Calculated properties

D4-ordered AgSbTe2, (1 1 0) surface, 9.0 Å thick film by r2SCAN → average nearest-neighbor distance 2.889 Å, extent of the slab's atomic coordinates along the surface normal 6.099 Å, minimum nearest-neighbour distance 2.833 Å
NiCr2S4 in I41/amd by r2SCAN-L (remark: doubtful) → density of states N(E) averaged over approximately EF ± 0.4 eV 0.479 states/eV per atom, spin polarization ratio near the Fermi energy 70.52 %, largest single-site spin moment (m_max) 2.666 μB; vs experiment: NiCr2S4 (C2/m): ordered moment = 1.57 μB (for Cr, 1.8 K, powder neutron diffraction)